Simulation summary

Formula, Space group, Case, Theory, Remark, Highest Γ-point phonon frequency [cm-1], measured
InS, P6̄m2, on the lattice of InSe, PBE+D3(BJ), without LO-TO splitting, 259, "unstrained InS (Pnnm): highest zone-centre phonon = 317.6 cm⁻¹ (single crystal, 300 K, Raman scattering)"
PbAu₂, Fd3̄m, -0.8% biaxial strain in the (001) plane, r2SCAN, "doubtful: the k-mesh, or the interpolation on it, may be too coarse; without LO-TO splitting", 177, -
In₅Sb₄Bi, R3m, -, PBEsol, without LO-TO splitting, 176, -
h-MgO, P6₃/mmc, at 12 GPa, LDA, without LO-TO splitting, 619, "MgO (rocksalt, Fm-3m) at ambient pressure: highest zone-centre phonon = 396 cm⁻¹ (single crystal, 300 K, infrared spectroscopic ellipsometry)"